DFT results

MoTi2B6 (R-3m) was studied in PBEsol, where its formation energy from the elements equals -0.91 eV per atom. YGaN2 (P-4m2) was studied in PBEsol, where its formation energy from the elements equals -0.91 eV per atom. Within PW91, TiLu3N4 (Pm-3m) (remark: doubtful: it includes the strain energy of another functional's geometry) is found to have a formation energy from the elements of -1.94 eV per atom. Within LDA, tetragonal TlInTe2 (I4/mcm) is found to have a formation energy from the elements of -0.34 eV per atom. Within PET-OMAD-S (machine-learned potential), Sn3STe2 (P-3m1) is found to have a formation energy from the elements of -0.34 eV per atom. MoAlN2 (P3m1) was studied in LDA (remark: doubtful: it includes the strain energy of another functional's geometry), where its formation energy from the elements equals -0.91 eV per atom. TiSiC2 (P3m1) was studied in WC, where its formation energy from the elements equals -0.14 eV per atom. Within r2SCAN, PtIrMoW (Pmm2) is found to have a formation energy from the elements of -0.32 eV per atom. Within SevenNet-0 (machine-learned potential), TaZrSi2 (R-3m) (remark: doubtful: it relaxed to a cell whose proportions differ from the given one's by over 8%) is found to have a formation energy from the elements of -0.52 eV per atom. Al6NbTa (Cmmm) was studied in r2SCAN, where its formation energy from the elements equals -0.43 eV per atom. antiperovskite Ti3InC (Pm-3m) was studied in rev-vdW-DF2, where its formation energy from the elements equals -0.60 eV per atom. HgCdS2 (P3m1) was studied in PET-OMAD-S (machine-learned potential), where its formation energy from the elements equals -0.41 eV per atom. GaSbBP3 (P3m1) was studied in PET-OMat-S (machine-learned potential), where its formation energy from the elements equals 0.09 eV per atom. Within PET-OMAD-S (machine-learned potential), Ta3VN4 (P-6m2) is found to have a formation energy from the elements of -1.34 eV per atom. Within LDA, MgPt (P2_13) is found to have a formation energy from the elements of -0.70 eV per atom. In experiments on it, the formation enthalpy is -157 kJ/mol (give or take 0.022, at 298 K, by solution calorimetry). Within r2SCAN, Ta2HfC3 (I4/mmm) (remark: doubtful: it includes the strain energy of another functional's geometry) is found to have a formation energy from the elements of -0.89 eV per atom.